Simulation summary

compound  space group  system  method  net magnetic moment μ [μB per atom]  expt.
monoclinic MnGeO3  -  ↑↓↑↓ spin stacking of (001) planes  GGA-PBEsol  0.00  -
Cu2FeAlO4  #164  under biaxial strain of +3% in the (10-10) plane, other dimensions fixed  HSE  0.12  -
W3VS6Se2  #156  external pressure of 1 GPa  rVV10  0.07  -
L10 NiFe  P4/mmm  -  GGA-PBEsol  1.58  Fe0.5Ni0.5 (alloy, Fm-3m): saturation moment per atom = 1.65 μB (magnetisation)